Compound	Space group	System	Functional	Volume per atom [Å3/atom]	experiment
KAgTe	P4/nmm, no. 129	-	PET-MAD-S 1.6+D3(BJ) (machine-learned potential)	29	-
PbBi2SnO6	R32, no. 155	pressure: 7.5 GPa	PET-OMAD-S (machine-learned potential)	15	-
Ba2TiNbO6	P-3m1, no. 164	-	DFT (PBEsol)	15	-
CuSn2ZnO4	Imm2	at 3 GPa	r2SCAN+rVV10	15	-
lutetium pyrosilicate	C2/m, no. 12	-	SevenNet-l3i5 (machine-learned potential)	13	volume = 12.51 Å³/atom (293 K, diffraction)
aluminum	-	pressure: 3 GPa	EAM (force field)	16	Al (Fm-3m) at ambient pressure: volume = 16.41 Å³/atom (diffraction)
full-Heusler NbFe2Al	Fm-3m, no. 225	-	DFT (PBE)	13	-
WMoS3Se	Cm, no. 8	(100)-plane biaxial strain: -0.75%	PBE+D3(BJ)	18	-